DFT results

Compound  Symmetry  System  Functional  Remark  Result  experimental value
rock-salt LiCl  Fm-3m  -  DFT (PBE)  doubtful; without LO-TO splitting  top zone-centre optical mode 172 cm^-1  LiCl (Fm-3m): highest zone-centre phonon 201 cm⁻¹ (film, far-infrared transmission)
TiNbO₄  I4̄m2  -  LAK  doubtful: it includes the strain energy of another functional's geometry  formation energy from the elements -3.00 eV/atom  -
AgBaLaTeO₆  F4̄3m  -  SevenNet-l3i5 (machine-learned potential)  -  formation energy from the elements -1.80 eV/atom  -
Ge3SiO8  Cmmm  +1.5% biaxial strain in the (100) plane  AM05  -  hole effective mass m_h* harmonically averaged over directions 1.360 mₑ  -